| Crystal | Symmetry | System | Theory | Remark | Ionization potential [eV] | lab value |
|---|---|---|---|---|---|---|
| wurtzite CdS | P63mc | (11-20) surface, 8.4 Å film | LDA | - | 6.35 | CdS (P63mc): ionisation energy 7.26 eV (photoemission) |
| MgScAlO4 (11-20) surface | No. 160 | thickness t = 8.2 Å | HSE06 | - | 6.64 | - |
| β-TaNO (001) surface | No. 14 | thickness t = 10.2 Å | PBE0@PBE | - | 8.05 | - |
| tetragonal LaOCl | P4/nmm | (100) surface, 4.1 Å film | PBE | - | 6.82 | - |
| GeSb2SeTe3 | No. 160 | nanosheet, 1-layer-thick film | r2SCAN+SOC | doubtful | 5.91 | - |
| Pb5S4Se | Immm | (100) surface, 8.6 Å film | PBE | - | 4.67 | - |
| Cd3Zn2S3Se2 | R3m | (11-20) surface, 8.1 Å film | PBEsol | - | 5.89 | - |
| ordered Sn0.5Si0.5O2 (001) surface | No. 113 | thickness t = 11.9 Å | PBE+D3(BJ) | - | 5.27 | - |
| Mg5S3Se2 | Cm | (010) surface, 8.2 Å film | r2SCAN | - | 6.58 | - |
| wurtzite GaSb | P63mc | (10-10) surface, 3.7 Å film | PBEsol | - | 4.98 | GaSb (F-43m): ionisation energy 4.91 eV |
| HgTiN2 (11-20) surface | No. 156 | thickness t = 5.1 Å | AM05 | - | 4.20 | - |
| In4Ga2TeSe5 | - | nanosheet | PBEsol | - | 5.48 | - |
| Pt3SSe5 | - | substitutional antimony impurity at the sulfur site (Sb_S) in a sheet, substitution level 1/4 | HSEsol | doubtful: the k-mesh, or the interpolation on it, may be too coarse | 5.95 | - |
| 2H-molybdenum ditelluride | - | nanosheet, number of layers: 3 | PBEsol | - | 4.84 | MoTe2 (P63/mmc): ionisation energy 4.9 eV ((0001) face, photoemission) |
| ordered In0.5Ga0.5Se | No. 160 | nanosheet, number of layers: 2 | HSE06@PBE | doubtful | 5.76 | - |
| SbOBr | P4/nmm | sheet, 1 layer | HSE06 | - | 7.39 | - |
| ordered In0.5Ga0.5N (100) surface | No. 31 | thickness t = 10.0 Å | HSE06@PBE | - | 6.22 | - |
| ordered In0.75Ga0.25N (010) surface | No. 8 | thickness t = 5.2 Å | PBEsol+D3(BJ) | - | 5.17 | - |
| ordered Hg0.5Zn0.5Se (11-20) surface | No. 156 | thickness t = 4.1 Å | PBEsol | - | 5.80 | - |
| Al2BAs3 | P3m1 | (11-20) surface, 7.6 Å film | HSE06@PBE | - | 5.55 | - |
| InN | F-43m | (110) surface, 10.7 Å film | PBE | - | 5.21 | - |
| ordered In0.5Ga0.5S | No. 160 | nanosheet, number of layers: 4 | r2SCAN+D4 | doubtful | 6.53 | - |
| tetrarooseveltite (bismuth arsenate) | - | (001) surface plane, thickness t = 5.8 Å | LAK | - | 7.59 | - |
| zinc germanium nitride (11-20) surface | No. 160 | thickness t = 9.7 Å | r2SCANh | - | 5.86 | - |
| CdZnSeTe (11-20) surface | No. 156 | thickness t = 4.4 Å | PBE+D3(BJ) | - | 5.77 | - |
| Cu2InAlO4 | P-3m1 | (11-20) surface, 6.1 Å film | PBE+D3 | - | 4.63 | - |
| ordered AlP0.5Sb0.5 (11-20) surface | No. 156 | thickness t = 6.1 Å | PBEsol | - | 5.12 | - |
| ordered Na0.5K0.5Cl (11-20) surface | No. 166 | thickness t = 4.3 Å | PBE | - | 6.22 | - |
| zinc-blende AlAs | F-43m | (110) surface, 4.1 Å film | PBEsol | - | 5.66 | AlAs (F-43m): ionisation energy 6 eV |
| NaSnN (11-20) surface | No. 186 | thickness t = 6.6 Å | LDA | - | 3.56 | - |
| Bi2In2As3Br3 | - | neutral arsenic-on-indium antisite defect (As_In) (next to 1 As and 5 Br) in a sheet, supercell size: 20 atoms | rVV10 | doubtful | 5.54 | - |
| ilmenite-type ZnSnO3 | R-3 | (0001) surface, 14.3 Å film | PBE | - | 6.86 | - |